formula & space group & case & theory & remark & calculated band gap E_g [eV] & lab value \\
\hline
zinc(II) selenide & P6₃mc & - & G0W0 with spin-orbit coupling & - & 2.65 & ZnSe (cubic, F-43m): band gap 2.67 eV (300 K) \\
Ca3MgGe2O8 & P21/c & - & DFT-HSE06 & - & 5.48 & - \\
bismuth telluride bromide & P3m1 & - & HSE06+D3 & - & 1.59 & optical gap 0.55 eV (light polarised E parallel to c) \\
YInSe₃ & Pnma & - & DFT-HSE06 & - & 1.74 & - \\
Sc₂ZrO & Cmmm & - & r2SCAN+rVV10 & - & 0.00 & - \\
BiMg₂O₂(AsO₄) & Cmcm & - & DFT-HSE06 & - & 4.87 & - \\
orthorhombic Mn2B & Fddd & - & DFT-r2SCAN & - & 0.00 & Mn2B (phase not stated): band gap 0 eV (a metal, no gap) \\
Hf₄SiN₃ & P6₃/mmc & - & DFT-r2SCAN & - & 0.00 & - \\
PbBi2Te4 & R-3m & - & HSE06+D3 & - & 0.77 & band gap 0.23 eV (an indirect gap, at 17 K, by angle-resolved photoemission, on a single crystal) \\
VFe₆₄Si₆₃ & Pm3̄m & - & DFT-r2SCAN & - & 0.00 & - \\
C15 ZrV2 & Fd-3m & no spin & DFT-r2SCAN & - & 0.00 & ZrV2 (Fd-3m): band gap 0 eV (a metal, no gap) \\
tricalcium tungstate & P2₁/c & - & DD-RSH-CAM with spin-orbit coupling & - & 5.98 & band gap 3.6 eV (powder, diffuse reflectance) \\
LaGdO2 & I41/amd & - & DFT-HSE06 & - & 0.00 & - \\
Ag₂Cd₃Cl₈ & C2/m & - & r2SCAN+rVV10 & - & 2.87 & - \\
ordered In₀.₂₅Ga₁.₇₅Se₅ & Cm & - & G0W0 with spin-orbit coupling & - & 1.79 & - \\
Ga₂MoO₆ & P4₂/mnm & - & DFT-HSE06 & - & 2.00 & - \\
Ag2Ga2Te3S & C2 & - & G0W0 with spin-orbit coupling & - & 1.38 & - \\
Rb24Pb7AsF48 & P1 & - & DFT-HSE06 & - & 1.41 & - \\
Cu₂ZnGeTe₂S₂ & P1 & - & DFT-HSE06 & - & 1.13 & - \\
Tb₃GaTe₂ & C2/m & - & DFT-HSE06 & 4f levels left out & 0.00 & - \\
K₄Zr₅O₁₂ & P3̄m1 & - & DD-RSH-CAM with spin-orbit coupling & - & 5.94 & - \\
Ga₄SnC₄ & P6₃mc & - & DFT-r2SCAN & - & 0.76 & - \\
HgGa4P4Se & R3m & - & HSE06+D3 & - & 1.85 & - \\
In₂GeS & I4̄2d & - & HSEsol & - & 0.67 & - \\
ordered Cd₀.₉₃₇₅Zn₀.₀₆₂₅Se & Im3̄m & - & B3LYP & - & 0.39 & - \\
LiAg₃Pt₂O₆ & C2/m & - & DFT-HSE06 & - & 2.28 & - \\
NaCa₂GeO₄F & Pnma & - & DFT-HSE06 & - & 5.76 & - \\
Cu₂InBS₄ & I4̄ & - & DFT-HSE06 & - & 2.48 & - \\
Cu₂MgSiSeS₃ & Pmn2₁ & - & an optimally tuned hybrid with spin-orbit coupling & - & 3.08 & - \\
1T-zirconium(IV) sulfide & - & - & rev-vdW-DF2 & - & 0.76 & band gap 1.68 eV (1T octahedral layered) \\
potassium trimolybdate & C2/c & - & DFT-HSE06 & - & 5.03 & - \\
Na2Ca3Si3O10 & C2/c & - & DFT-HSE06 & - & 6.23 & - \\